{"compound": "cubic BaGa2", "space_group": "Fd-3m", "method": "SevenNet-0 (machine-learned potential)", "E_f [eV atom⁻¹]": -0.43}
{"compound": "trigonal InAl2BSb4", "space_group": "P3m1", "method": "r²SCAN", "E_f [eV atom⁻¹]": 0.07}
{"compound": "BaSrCa2O2Se2", "space_group": "P3m1", "method": "MACE-MPA-0 (machine-learned potential)", "E_f [eV atom⁻¹]": -2.32}
{"compound": "cubic Ba2SrSeO6", "space_group": "Fm-3m", "method": "r²SCAN", "remark": "doubtful: it includes the strain energy of another functional's geometry", "E_f [eV atom⁻¹]": -2.36}
{"compound": "cubic PtAg3", "space_group": "Pm-3m", "method": "PET-MAD-S 1.6 (machine-learned potential)", "E_f [eV atom⁻¹]": -0.02}
{"compound": "cubic HfZn3", "space_group": "Pm-3m", "method": "r²SCAN+SOC", "E_f [eV atom⁻¹]": -0.21}
{"compound": "orthorhombic Ta3Mo", "space_group": "Cmcm", "method": "HSE06", "remark": "doubtful: it includes the strain energy of another functional's geometry", "E_f [eV atom⁻¹]": -0.09}
{"compound": "trigonal K2SrO2", "space_group": "P-3m1", "method": "PBEsol", "E_f [eV atom⁻¹]": -1.70}
{"compound": "tetragonal La5YAl2C2", "space_group": "I4/mmm", "method": "PBEsol", "E_f [eV atom⁻¹]": -0.20}
{"compound": "orthorhombic MgIrZn", "space_group": "Amm2", "method": "LDA", "remark": "doubtful: it includes the strain energy of another functional's geometry", "E_f [eV atom⁻¹]": -0.29}
{"compound": "Li2Ba2ZrS5", "space_group": "C2/m", "method": "r²SCAN", "E_f [eV atom⁻¹]": -2.04}
{"compound": "monoclinic PbHfO3", "space_group": "Cm", "method": "r²SCAN", "E_f [eV atom⁻¹]": -2.76}
{"compound": "CuAgGe4P6", "space_group": "Cm", "method": "PBEsol", "E_f [eV atom⁻¹]": -0.05}
{"compound": "tetragonal ordered Hf0.5Ti0.5Te2", "space_group": "I-4m2", "method": "HSE06", "remark": "doubtful: it includes the strain energy of another functional's geometry", "E_f [eV atom⁻¹]": -0.66}
{"compound": "WAu3", "space_group": "P63/mmc", "method": "PET-OMat-S (machine-learned potential)", "E_f [eV atom⁻¹]": 0.51}
{"compound": "rhombohedral Ti2CuAl3", "space_group": "R-3m", "method": "PBEsol", "E_f [eV atom⁻¹]": -0.38}
{"compound": "Ti6PtTe2", "space_group": "P-62m", "method": "r²SCAN", "E_f [eV atom⁻¹]": -0.63}
{"compound": "Y4N2O3", "space_group": "C2/m", "method": "PBEsol", "E_f [eV atom⁻¹]": -2.64}
{"compound": "monoclinic Cd3PI3", "space_group": "Pm", "method": "PET-MAD-S 1.6+D3(BJ) (machine-learned potential)", "E_f [eV atom⁻¹]": -0.67}
{"compound": "monoclinic CsK2In2I5", "space_group": "C2/m", "method": "PET-MAD-S 1.6 (machine-learned potential)", "E_f [eV atom⁻¹]": -1.35}
{"compound": "KGaPH", "space_group": "P3m1", "method": "RPA@r²SCAN", "E_f [eV atom⁻¹]": -0.48}
{"compound": "ScPdAg", "space_group": "Cmcm", "method": "HSE06", "E_f [eV atom⁻¹]": -0.71}
{"compound": "monoclinic Y3ZnCd2In6", "space_group": "C2/m", "method": "r²SCAN", "E_f [eV atom⁻¹]": -0.49}
{"compound": "GaAlTe3", "space_group": "R3c", "method": "MS-PBEl", "E_f [eV atom⁻¹]": -0.25}
{"compound": "trigonal Ba3Bi2", "space_group": "P-3m1", "method": "SevenNet-0 (machine-learned potential)", "E_f [eV atom⁻¹]": -1.00}
{"compound": "rock-salt SrO", "space_group": "Fm-3m", "method": "WC", "E_f [eV atom⁻¹]": -2.98, "measured": "formation enthalpy = -592 kJ/mol (298 K, Kubaschewski thermochemical tables)"}
{"compound": "tetragonal Mg2Rh", "space_group": "I4/mcm", "method": "r²SCAN", "E_f [eV atom⁻¹]": -0.38}
{"compound": "orthorhombic Ga5Sn", "space_group": "Cmmm", "method": "SOGGA", "E_f [eV atom⁻¹]": -0.01}
{"compound": "orthorhombic CdAl2O4", "space_group": "Pnma", "method": "optB86b-vdW", "remark": "doubtful: it includes the strain energy of another functional's geometry", "E_f [eV atom⁻¹]": -2.64, "measured": "CdAl2O4 (cubic): formation enthalpy = -1916.9 kJ/mol (298 K)"}
{"compound": "rhombohedral Cu2RuBr6", "space_group": "R-3", "method": "r²SCAN", "remark": "doubtful: it includes the strain energy of another functional's geometry", "E_f [eV atom⁻¹]": -0.53}
{"compound": "Mg2YFe2", "space_group": "I4/mmm", "method": "HSE06", "remark": "doubtful", "E_f [eV atom⁻¹]": 0.22}
{"compound": "HfMoCu", "space_group": "P4/nmm", "method": "r²SCAN", "E_f [eV atom⁻¹]": -0.16}